First-principles data

BiGaO3 (R-3) by HSE06@PBE -> calculated band gap 4.12 eV
SbVAs2Cl2 (P-6m2) by LAK (remark: doubtful) -> density of states within about 0.2 eV of the Fermi level 0.232 states/eV per atom, spin polarisation near the Fermi level 47.82 %
Au4C3 (R-3m) by DFT (PBE) -> volume 14.9 Å³ per atom
rock-salt vanadium(III) nitride by DFT (r2SCAN) -> volume 8.7 Å³ per atom [experiment: volume 8.77 Å³/atom (diffraction)]
zinc-blende beryllium monosulfide (F-43m) by DFT (PBE) (remark: without LO-TO splitting) -> top optical phonon 556 cm⁻¹
Fe7CoPtNi5 (P4mm) by PET-OMat-S (machine-learned potential) -> bulk modulus 132 GPa
scandium(III) nitride (ScN) (Fm-3m), at the lattice parameters of InN by MS2 -> calculated band gap 0.44 eV [experiment: unstrained ScN (Fm-3m): band gap 0.9 eV]
Co2AgCu2 (C2/m), +2% uniaxial deformation along [001] by DFT (PBEsol) -> longest distance from Co to its first shell of neighbours 2.932 Å, mean transverse strain -0.809 %